Computed values

According to HSE06+D3, bromoform (CHBr3) (P63) (at 4 GPa) has a lattice constant a of 5.966 Å, a lattice constant c of 6.398 Å, a density of 4.256 g/cm³, a mean distance to the nearest neighbour of 1.577 Å, a shortest distance from C to its first shell of neighbours of 1.082 Å and a longest distance from C to its first shell of neighbours of 1.082 Å.
At the DFT-PBEsol level, MgIrNiGa (F-43m) shows a lattice constant a of 5.986 Å, a density of 10.68 g/cm³ and a mean distance to the nearest neighbour of 2.592 Å.
At the DFT (r2SCAN) level, AgInTeS (I212121, #24) (uniaxial [100] strain of +2%) shows a lattice constant a of 6.204 Å, a lattice constant b of 6.274 Å, a lattice constant c of 11.94 Å, a density of 5.464 g/cm³, a mean distance to the nearest neighbour of 2.604 Å and a shortest distance from Te to its first shell of neighbours of 2.778 Å.
At the DFT (r2SCAN) level, Hf3Mn2Pd (P4/mmm, #123) shows a lattice constant a of 3.189 Å, a lattice constant c of 9.596 Å, a density of 12.79 g/cm³ and a mean distance to the nearest neighbour of 2.715 Å.
At the DFT (r2SCAN) level, Ni3Al5 (C2/m, #12) shows a lattice constant a of 10.53 Å, a lattice constant b of 2.808 Å, a lattice constant c of 8.737 Å, a density of 4.995 g/cm³, a mean distance to the nearest neighbour of 2.461 Å and a β of the conventional cell of 126.8 °.
At the hybrid DFT (HSE06) level, Cs2MnCl4 (I4/mmm, #139) (remark: not the ground state) shows a lattice constant a of 5.187 Å, a lattice constant c of 17.02 Å, a density of 3.356 g/cm³ and a mean distance to the nearest neighbour of 2.837 Å. In the lab, it shows a = 5.15 Å (α, K2NiF4 type, powder, neutron diffraction).
At the r2SCAN+D3(BJ) level, C7H8O2Te (P-1, #2) (pressurized to 1 GPa) shows a lattice constant a of 7.595 Å, a lattice constant b of 7.831 Å, a lattice constant c of 7.847 Å, a density of 2.360 g/cm³, a mean distance to the nearest neighbour of 1.201 Å and a shortest distance from O to its first shell of neighbours of 1.238 Å.
According to r2SCAN+rVV10, InBi2Se4 (R-3m, #166) has a lattice constant a of 4.148 Å, a lattice constant c of 38.99 Å, a density of 7.275 g/cm³ and a mean distance to the nearest neighbour of 2.869 Å.
At the DFT-PBEsol level, Tl4MnSnF12 (R-3m) (at 4 GPa) shows a lattice constant a of 5.788 Å, a lattice constant c of 28.23 Å, a density of 7.416 g/cm³, a mean distance to the nearest neighbour of 2.109 Å, a shortest distance from F to its first shell of neighbours of 1.817 Å and a longest distance from F to its first shell of neighbours of 1.974 Å.
At the DFT (r2SCAN) level, Ba2NiSi3 (P-62m, #189) shows a lattice constant a of 11.43 Å, a lattice constant c of 3.884 Å, a density of 4.734 g/cm³ and a mean distance to the nearest neighbour of 2.730 Å. Measurements on it find a = 11.392, c = 3.938 Å (293 K).
At the hybrid DFT (HSE06) level, ordered InP0.4As0.6 (I-4m2, #119) (biaxial ε_∥ = +0.8%, (110) plane) shows a lattice constant a of 4.256 Å, a lattice constant c of 30.32 Å, a density of 5.206 g/cm³, a mean distance to the nearest neighbour of 2.607 Å, a shortest distance from P to its first shell of neighbours of 2.578 Å and a longest distance from P to its first shell of neighbours of 2.579 Å.
According to DFT-PBEsol, AuCu2Ag (P4/mmm, #123) has a lattice constant a of 3.977 Å, a lattice constant c of 3.569 Å, a density of 12.71 g/cm³ and a mean distance to the nearest neighbour of 2.672 Å.
At the DFT (r2SCAN) level, Sr2NbN3 (C2/c, #15) shows a lattice constant a of 6.021 Å, a lattice constant b of 11.25 Å, a lattice constant c of 12.57 Å, a density of 4.840 g/cm³, a mean distance to the nearest neighbour of 2.149 Å and a β of the conventional cell of 92.50 °. In the lab, it shows a = 5.986, b = 11.227, c = 12.546 Å (cell quoted from ICSD 51028, on the paper's own axes).
According to DFT (r2SCAN), Hf3MoN3 (R3m, #160) (pressurized to 6 GPa) has a lattice constant a of 3.100 Å, a lattice constant c of 31.28 Å, a density of 12.89 g/cm³, a mean distance to the nearest neighbour of 2.198 Å, a shortest distance from Hf to its first shell of neighbours of 2.172 Å and a longest distance from Hf to its first shell of neighbours of 2.262 Å.
According to DFT (r2SCAN), L12 Pt3In (Pm-3m) has a lattice constant a of 4.019 Å, a density of 17.91 g/cm³, a mean distance to the nearest neighbour of 2.842 Å, a shortest distance from Pt to its first shell of neighbours of 2.842 Å and a longest distance from Pt to its first shell of neighbours of 2.842 Å. In the lab, it shows a = 3.99 Å (Cu3Au type) and a density of 18.33 g/cm³ (yixunite).
According to DFT-PBEsol, ordered Ta0.25Nb0.75P (P21/m, #11) (pressurized to 3 GPa) has a lattice constant a of 7.428 Å, a lattice constant b of 4.788 Å, a lattice constant c of 8.239 Å, a density of 7.734 g/cm³, a mean distance to the nearest neighbour of 2.415 Å and a mean distance from the P site to its 6 nearest neighbours of 2.540 Å.
According to DFT (r2SCAN), TaSbRh6 (P4/mmm, #123) (uniaxial [110] strain of -2.4%) has a lattice constant a of 3.852 Å, a lattice constant c of 7.888 Å, a density of 13.06 g/cm³, a mean distance to the nearest neighbour of 2.687 Å, a shortest distance from Rh to its first shell of neighbours of 2.687 Å and a longest distance from Rh to its first shell of neighbours of 2.806 Å.
According to DFT (r2SCAN), MoNi3 (Pmmn) (+1.6% biaxial strain in the (001) plane) has a lattice constant a of 4.265 Å, a lattice constant b of 5.057 Å, a lattice constant c of 4.362 Å, a density of 9.602 g/cm³, a mean distance to the nearest neighbour of 2.497 Å and a shortest distance from Mo to its first shell of neighbours of 2.507 Å. In the lab, MoNi3 (oP8, Pmmn) shows a = 5.06 Å (on the paper's own axes).
At the DFT (r2SCAN) level, TiRu3Al5 (Imm2, #44) (pressurized to 7.5 GPa) shows a lattice constant a of 4.126 Å, a lattice constant b of 12.02 Å, a lattice constant c of 5.774 Å, a density of 5.636 g/cm³, a mean distance to the nearest neighbour of 2.472 Å and a shortest distance from Ti to its first shell of neighbours of 2.449 Å.
At the DFT (r2SCAN) level, Pt3Cu4 (R3m, #160) (pressurized to 1.5 GPa) shows a lattice constant a of 2.692 Å, a lattice constant c of 44.58 Å, a density of 14.95 g/cm³, a mean distance to the nearest neighbour of 2.572 Å, a shortest distance from Cu to its first shell of neighbours of 2.494 Å and a longest distance from Cu to its first shell of neighbours of 2.692 Å.
According to DFT (r2SCAN), CaC2-type YC2 (uniaxial [110] strain of +2%) has a lattice constant a of 3.705 Å, a lattice constant c of 6.181 Å, a density of 4.423 g/cm³, a mean distance to the nearest neighbour of 1.677 Å, a shortest distance from Y to its first shell of neighbours of 2.444 Å and a longest distance from Y to its first shell of neighbours of 2.729 Å. In experiments on unstrained YC2 (I4/mmm), a = 3.664, c = 6.169 Å (diffraction) and the density is 4.58 g/cm³ (X-ray density).
At the r2SCAN+D3(BJ) level, C8H12O4 (P-1, #2) (pressurized to 2 GPa) shows a lattice constant a of 5.507 Å, a lattice constant b of 5.733 Å, a lattice constant c of 6.015 Å, a density of 1.646 g/cm³, a mean distance to the nearest neighbour of 1.117 Å and a shortest distance from O to its first shell of neighbours of 0.973 Å.
According to DFT-PBEsol, CsVAs2S7 (C2, #5) has a lattice constant a of 8.975 Å, a lattice constant b of 9.730 Å, a lattice constant c of 6.769 Å, a density of 3.179 g/cm³, a mean distance to the nearest neighbour of 2.333 Å and a β of the conventional cell of 99.52 °.
At the DFT-PBEsol level, TaMn2B4 (Immm, #71) shows a lattice constant a of 3.018 Å, a lattice constant b of 3.122 Å, a lattice constant c of 12.78 Å, a density of 9.216 g/cm³ and a mean distance to the nearest neighbour of 1.962 Å.
According to r2SCAN+D3(BJ), C7H5Br2NO2 (P-1, #2) has a lattice constant a of 4.285 Å, a lattice constant b of 8.674 Å, a lattice constant c of 11.73 Å, a density of 2.393 g/cm³, a mean distance to the nearest neighbour of 1.238 Å and a shortest distance from O to its first shell of neighbours of 0.978 Å. Experimentally, it has a = 4.259, b = 8.674, c = 12.083 Å (single crystal, 293 K, single-crystal X-ray diffraction, on the paper's own axes).
At the DFT (r2SCAN) level, InGa6Sb5As2 (R3m) shows a lattice constant a of 4.292 Å, a lattice constant c of 73.55 Å, a density of 5.484 g/cm³, a mean distance to the nearest neighbour of 2.582 Å, a shortest distance from In to its first shell of neighbours of 2.639 Å and a longest distance from In to its first shell of neighbours of 2.832 Å.
According to DFT (r2SCAN), TiVMo2O6 (R3) (+1% uniaxial strain along [0001]) has a lattice constant a of 4.876 Å, a lattice constant c of 15.30 Å, a density of 6.115 g/cm³, a mean distance to the nearest neighbour of 2.004 Å, a shortest distance from Ti to its first shell of neighbours of 1.968 Å and a longest distance from Ti to its first shell of neighbours of 2.109 Å.
According to DFT (r2SCAN), VIrRhCo (Pmmm, #47) has a lattice constant a of 3.604 Å, a lattice constant b of 3.736 Å, a lattice constant c of 3.760 Å, a density of 13.28 g/cm³, a mean distance to the nearest neighbour of 2.596 Å and a shortest distance from Co to its first shell of neighbours of 2.596 Å.
At the DFT (r2SCAN) level, TaNiGa (P-62m, #189) (biaxial ε_∥ = -1%, (0001) plane) shows a lattice constant a of 6.231 Å, a lattice constant c of 3.736 Å, a density of 12.27 g/cm³, a mean distance to the nearest neighbour of 2.453 Å, a shortest distance from Ga to its first shell of neighbours of 2.369 Å and a longest distance from Ga to its first shell of neighbours of 2.443 Å.
According to DFT (r2SCAN), Pd2Au3NiIn3 (P-62m, #189) (pressurized to 5 GPa) has a lattice constant a of 7.604 Å, a lattice constant c of 3.000 Å, a density of 13.34 g/cm³, a mean distance to the nearest neighbour of 2.713 Å and a mean distance from the Ni site to its 11 nearest neighbours of 2.736 Å.
At the DFT (r2SCAN) level, TiMoCo6 (P-6m2, #187) (biaxial ε_∥ = -3%, (0001) plane) shows a lattice constant a of 4.887 Å, a lattice constant c of 4.126 Å, a density of 9.677 g/cm³, a mean distance to the nearest neighbour of 2.378 Å, a shortest distance from Mo to its first shell of neighbours of 2.444 Å and a longest distance from Mo to its first shell of neighbours of 2.525 Å.
At the DFT-PBEsol level, Rh5Co (P4/mmm, #123) (uniaxial [001] strain of -3%) shows a lattice constant a of 2.688 Å, a lattice constant c of 10.73 Å, a density of 12.29 g/cm³, a mean distance to the nearest neighbour of 2.587 Å, a shortest distance from Co to its first shell of neighbours of 2.527 Å and a longest distance from Co to its first shell of neighbours of 2.688 Å.